At the DFT (r2SCAN) level, Cd₂BaP₂ (space group P3̄m1) (remark: without LO-TO splitting) shows a highest phonon wavenumber at q = 0 (without LO–TO splitting) of 258 cm^-1. As measured, it has a highest zone-centre phonon of 262 cm⁻¹ (powder, Raman).

According to DFT (PBEsol), Zn₄RhIrSr₂ (space group Amm2) (applied [001]–[100] shear of +1.12%) has a near-Fermi-level density of states (DOS, window half-width ≈ 0.2 eV) of 0.517 states/eV per atom, a strain energy of 0.124 meV/atom and a shear stress τ of 0.175 GPa.

At the MS-B86bl level, NiFe (space group P42/mmc) (started as Pmmm) shows a near-Fermi-level density of states (DOS, window half-width ≈ 0.2 eV) of 0.551 states/eV per atom, a spin polarization near E_F of -47.93 % and a largest atomic spin magnetic moment of 2.873 μ_B. As measured, NiFe (alloy, Fm-3m) has an ordered moment of 2.6 μB (for Fe, neutron diffuse scattering).

At the DFT (r2SCAN) level, V₂NbSi (space group Ama2) shows a V/N of 14.1 Å3/atom.

At the DFT (PBEsol) level, AuSn4InSb4 (space group P2) shows a V/N of 26.4 Å3/atom.

According to SOGGA, BiAlCa₂O₆ (space group Fm3̄m) has a heat of formation of -2.21 eV/atom.

At the MS-PBEl level, Co4Fe3Ni (space group P-4m2) (at 6 GPa) shows a near-Fermi-level density of states (DOS, window half-width ≈ 0.2 eV) of 0.628 states/eV per atom, a spin polarization near E_F of -55.47 % and a largest atomic spin magnetic moment of 2.708 μ_B.

At the DFT (PBEsol) level, CsCl-type AlIr (+1.5% equibiaxial strain in (111), other strain components zero) shows a near-Fermi-level density of states (DOS, window half-width ≈ 0.2 eV) of 0.362 states/eV per atom, a strain energy of 10.70 meV/atom and an average in-plane stress (tensile positive) of 8.168 GPa.

According to PBEsol+DMFT, CoMo₂Ge (space group F4̄3m) (at the lattice parameters of Fe₂CoGe) has a maximum long-time d-shell magnetic moment in the paramagnetic phase of 0.283 μ_B, a largest instantaneous d-shell magnetic moment of 1.689 μ_B and a QP mass enhancement of 1.311.

According to DFT (r2SCAN), VNiLa₂O₆ (space group R3̄) (under 4.5 GPa) has a net spin moment of 0.10 μ_B/atom.

At the LAK level, benitoite-type BaSi₄O₉ shows a theoretical band gap of 4.96 eV.

At the DFT (r2SCAN) level, AlLaB₂O₆ (space group R3̄) (remark: doubtful) shows an electron effective mass of 3.67 m0.

At the DFT (LDA) level, Ge₂S₃H₂ (space group R3̄) (under 1.5 GPa) shows a theoretical band gap of 2.03 eV.

At the hybrid DFT (HSE06) level, K2UF6 (space group P-62m) shows a net spin moment of 0.22 μ_B/atom.

At the BLYP level, CoMo₂ (space group I4/mcm) ([110] axis strained by -2.25%, remaining dimensions unchanged) shows a near-Fermi-level density of states (DOS, window half-width ≈ 0.2 eV) of 1.107 states/eV per atom.

According to hybrid DFT (HSE06), TlAlPo2 (space group I4/mcm) (+4.5% biaxial strain in the (001) plane) has a theoretical band gap of 0.41 eV.